How well do first-principles methods describe langbeinite-type Rb2Mn2(SO4)3?

### Volume
| source | value | notes |
|---|---|---|
| r2SCAN+U | 14.09 Å³/atom | calculated |
| lab | 14.02 Å³/atom | 294 K, diffraction |

### Density
| source | value | notes |
|---|---|---|
| r2SCAN+U | 3.53 g/cm³ | calculated |
| lab | 3.546 g/cm³ | langbeinite, X-ray density |
| lab | 3.542 g/cm³ | langbeinite, X-ray density |